DFT results

## YNiAl4 (space group Cmcm)
DFT (r2SCAN) results
bulk modulus K: 100 GPa

## TiFeCoSb (space group F-43m)
DFT (r2SCAN) results
magnetic moment per atom: 0.50 μ_B/atom

## CsCrBr3 (cesium chromium tribromide) (space group P6_3/mmc)
DFT (PBE) results
maximum local magnetic moment: 3.51 Bohr magnetons
magnetisation μ0M: 0.00 T
energetic preference for ferromagnetism over the lowest-lying alternative ordering: -9 meV per magnetic atom

## Cu3Mn2O4F2 (space group P-1)
r2SCAN+rVV10 results
maximum local magnetic moment: 3.27 Bohr magnetons
magnetisation μ0M: 0.00 T
energetic preference for ferromagnetism over the lowest-lying alternative ordering: -17.3 meV per magnetic atom

## Co3Si2Y (space group Imma), spin-unpolarized
DFT (r2SCAN) results
crystal density: 6.70 g/cm³
cohesive energy per atom: 5.21 eV atom⁻¹
electronic density of states at the Fermi level N(EF): 0.28 per eV per atom

## Eu2Rh5B4 (space group Fmmm)
DFT (r2SCAN) results
atomic volume: 13.9 Å³ per atom
observed: volume 13.91 Å³/atom (diffraction)

## ThOsAl2P (space group I4mm)
DFT (r2SCAN) results
atomic volume: 18.8 Å³ per atom

## RhRu (space group P-6m2)
DFT (r2SCAN) results
atomic volume: 13.6 Å³ per atom